First-principles data

compound & space group & functional & calculated band gap [eV] & experiment \\
\hline
RbYZnBr6 & No. 149 & HSE06 & 4.6 & - \\
CeMnPuO6 & No. 102 & HSE06 & 2.1 & - \\
Sr5In2P6 & No. 55 & HSE06 & 1.0 & - \\
RbPdPSe4 & No. 140 & HSE06 & 2.1 & - \\
MgTi2(PO4)3 & No. 167 & HSE06 & 0.5 & - \\
AgCu2O4 & I41/a & HSE06 & 0.0 & - \\
SrP4 & No. 14 & r2SCAN+rVV10 & 0.3 & - \\
Ba2RhIn2 & C2/m & r²SCAN & 0.0 & - \\
BaCeP2 & No. 166 & r2SCAN+rVV10 & 0.8 & - \\
Sr5Ca3Mn3Ti5O24 & No. 1 & r2SCAN+U & 1.2 & - \\
Tl3Mn2SnBr9 & P-3m1 & HSE06 & 3.1 & - \\
CaAg2SiF8 & No. 10 & HSE06 & 4.1 & - \\
MgWO4 & No. 60 & r²SCAN & 3.4 & MgWO4 (P2/c): optical gap = 4.17 eV (at an unstated temperature, by ultraviolet–visible spectroscopy, on a sample made by solid-state reaction) \\
MnS2 & No. 14 & HSE06 & 1.7 & MnS2 (Pa-3): band gap = 2.0 eV (approximate value quoted from Zhou et al.) \\
LaCr3(BO3)4 & No. 155 & HSE06 & 4.7 & - \\
Li3Al2CrO6 & No. 12 & HSE06 & 5.7 & - \\